Computed values

Within PBEsol, 6H-SiC (P63mc) (+1% biaxial strain in the (11-20) plane) (remark: without LO-TO splitting) is found to have a highest zone-center phonon frequency of 912 cm-1. In experiments on unstrained SiC (3C (zinc blende), F-43m), the highest zone-centre phonon is 797.5 cm⁻¹ (292 K, FTIR reflectance).

Within MS2, tetragonal GaZr2Mg (#123) is found to have a calculated band gap of 0.00 eV.

cubic PdCuY2 (#225) was studied in PET-MAD-S 1.6 (machine-learned potential), where its bulk modulus equals 78 GPa.

orthorhombic Li2SiS3 (#36) (pressurized to 8 GPa) was studied in WC, where its volume equals 16.8 Å³/atom.

Within HSE06+D3, trigonal Ga3InTe3Se (#156) (-1.5% isotropic strain within the (0001) plane) is found to have a volume of 30.1 Å³/atom.

monoclinic SnPb2MgTe2S2 (#10) was studied in LDA (VWN) (remark: doubtful: it includes the strain energy of another functional's geometry), where its energy of mixing from MgPb2SnTe4 and MgPb2SnS4 in the P2/m structure equals 90.01 meV/atom.

tetragonal SrBaLi2Sb2 (#115) was studied in SevenNet-l3i5 (machine-learned potential), where its formation energy equals -0.80 eV/atom.

Within MACE-MPA-0 (machine-learned potential), tetragonal ScLaOTe2 (#129) is found to have a volume of 26.0 Å³/atom.

Within r2SCAN+D3(BJ)+SOC, tetragonal Ca3PIBr2 (#123) is found to have a volume of 29.9 Å³/atom.

Within LDA, tetragonal CuRu (#123) (with the lattice vectors of RuIr) (remark: doubtful) is found to have a net magnetic moment of 0.00 μB/atom.

cubic ZnRu2Nb (#225) (pressurized to 10 GPa) was studied in r2SCAN, where its volume equals 13.9 Å³/atom.

Hf6Mo3Tl2In (Cmmm) was studied in LDA (VWN), where its density of states within about 0.4 eV of the Fermi level equals 0.594 states/eV per atom.